crystal  space group  experiment  functional  volume per atom [A^3/atom]
LaSCl  R-3m, No. 166  LaSCl (Pbcm): volume 28.01 Å³/atom (diffraction)  r2SCAN+rVV10  26.8
TcAl6  Cmcm, No. 63  -  r²SCAN  15.9
Zr6Au2O  Fm-3m, No. 225  -  r²SCAN  19.1
TbNi2Sb2  P4/nmm  -  r²SCAN  19.2